Simulation summary

calcium hafnate (CaHfO₃) (R3c); r²SCANh; V/N: 12.9 Å³ per atom
CdI2-type FeBr2 (P-3m1); r²SCAN+rVV10; V/N: 24.9 Å³ per atom [experiment: volume = 25.63 Å³/atom (293 K, diffraction)]
YCuTe₂ (P3m1); r²SCANh; V/N: 28.3 Å³ per atom
K3PdO3 (P-1); r2SCAN meta-GGA; V/N: 17.8 Å³ per atom
CaVF₅ (C2/c); r²SCAN+U; V/N: 14.5 Å³ per atom
V₂CN (R3̄m); r2SCAN meta-GGA; V/N: 8.8 Å³ per atom
RbLiCrO₄ (P6₃); r²SCAN+rVV10; V/N: 16.0 Å³ per atom [experiment: volume = 16.92 Å³/atom (diffraction)]
BaPdAs₂ (Cmcm); r2SCAN meta-GGA; V/N: 23.6 Å³ per atom
PrSeS (P2₁/c); DFT (PBEsol); V/N: 23.3 Å³ per atom
Ti₄Ga (I4/m); DFT (PBE); V/N: 16.7 Å³ per atom
CsRbCl2 (R-3m); r2SCAN meta-GGA; V/N: 39.5 Å³ per atom
Ac₂AlMoO₆ (Fm3̄m); r2SCAN meta-GGA; V/N: 12.6 Å³ per atom